Calculated properties

NbWS₄ (Cm) by PBE+D3(BJ) => density of states within about 0.2 eV of the Fermi level 0.450 states/eV per atom
Ta₃AlC₂ MAX phase by PBEsol => density of states within about 0.4 eV of the Fermi level 0.196 states/eV per atom
RhCu (Cmmm) by PBEsol => density 10.69 g/cm³, mean distance to the nearest neighbour 2.550 Å, lattice constant a 2.672 Å, lattice constant b 4.455 Å, lattice constant c 4.343 Å, mean distance from the Rh site to its 14 nearest neighbours 2.741 Å
CdTe, -0.5% [001] uniaxial strain by PBE => energy relative to the unstrained cell 0.059 meV/atom, uniaxial stress, positive in tension -0.100 GPa
Mo₂CoPdSi₂ (R3̄m), constrained to the Mo₂CoNiSi₂ lattice by r²SCAN => density of states within about 0.2 eV of the Fermi level 0.666 states/eV per atom
Y₃BiO₄Se₂ (Amm2) by r²SCAN => hole mass (harmonic mean over directions) 0.648 m_e
wurtzite GaN (P63mc), on the lattice of AlN by HSE06 => computed smallest direct gap 3.878 eV [observed: unstrained GaN (wurtzite, P63mc): band gap = 3.4 eV (optical)]
MoSSe, nanosheet by HSEsol (remark: doubtful) => ionization potential 5.76 eV